Q: What does DFT-PBE give for rock salt ZnO?
A: The volume is 10.1 Å³ per atom.
In experiments on ZnO (P63mc), the volume is 11.80 Å³/atom (diffraction).